Simulation summary

Crystal  Symmetry  System  lab value  Method  Remark  Result
Au3Lu3Sb4  I-43d, No. 220  -  -  r²SCAN  -  volume per atom 24 Å3/atom
β-CrPO4  -  -  -  r²SCAN+U  -  net magnetic moment μ 0.0 μB per atom
BeWO4  F-43m  -  -  r²SCAN  -  formation energy per atom -2.5 eV atom⁻¹
Be2SiO4  I-4, No. 82  -  Be2SiO4 (R-3): band gap = 8.5 eV (single crystal, 300 K, estimate from VUV reflection and luminescence excitation spectra)  HSE  -  computed band gap Eg 8.1 eV
Sc2LuLaO6  Pmc21, No. 26  temperature: 300  -  HSE  -  lattice thermal conductivity (LTC) along the highest-LTC direction, HSE06-BTE, 300 K 2.17 W/(m·K); HSE06-BTE average κ_lat at 300 K with no isotope scattering 1.97 W/(m·K); fraction of the scattering of heat-carrying phonons arising from four-phonon (4ph) processes in an HSE06 Boltzmann transport calculation at 300 K 21.0 %; HSE06 BTE mean free path Λ50 at 50% thermal conductivity accumulation at 300 K 21.8 nm; BTE-calculated a-axis lattice thermal conductivity κL at T = 300 K at the HSE06 level 1.69 W/(m·K); b-axis lattice thermal conductivity at 300 K (HSE06, phonon BTE) 2.17 W/(m·K)
Sn3InAs  Pmn21, No. 31  -  -  r²SCAN+rVV10  -  crystallographic density Dx 5.63 g/cm^3; formation energy with respect to competing phases 29 meV/atom; cohesive energy (E_coh) 3.30 eV atom⁻¹; DOS at EF 0.02 per eV per atom
SnRb2Cl2F2  Pnma, No. 62  -  -  DD-r²SCANH with spin-orbit coupling  -  lowest direct band-to-band transition energy minus band gap in DD-r2SCANH 0.14 eV
K2Se5  Cmcm, No. 63  -  -  an independent-particle absorption spectrum (r²SCAN+rVV10, shifted to HSE06's gap)  -  zero-frequency birefringence at the independent-particle level 0.139; polarization anisotropy of the absorption onset 0.31 eV; static refractive index in the independent-particle approximation 2.99; IPA optical dielectric constant 8.92; maximum theoretical power conversion efficiency (PCE) of a solar absorber layer 100 nm thick 15.4 %; computed optical absorption edge minus bandgap 0.41 eV
AlIrSr2  R3m, No. 160  -  -  r²SCAN+rVV10  -  formation energy per atom -0.5 eV atom⁻¹
Sc3C4  I4/m  -  -  r²SCAN  -  wavenumber of the softest optical phonon 117 cm^-1; highest Γ-point phonon frequency without LO–TO splitting 1672 cm^-1; phonon ω_rms 547 cm^-1
Cr2SiO5  P-1, No. 2  temperature: 600  -  Boltzmann equation in the hybrid HSE06  without scattering by spins  κl,avg (HSE06, T = 600 K) 14.2 W/(m·K); smallest eigenvalue of κ_lat (HSE06, phonon BTE, T = 600 K) 13.02 W/(m·K); ratio of κL along the most conductive direction to that along the least conductive at 600 K (Boltzmann transport, HSE06) 1.24
Ga4Ru4Sc  I4/mmm, No. 139  -  -  r²SCAN  the magnetic order is undecided  net magnetic moment μ 0.2 μB per atom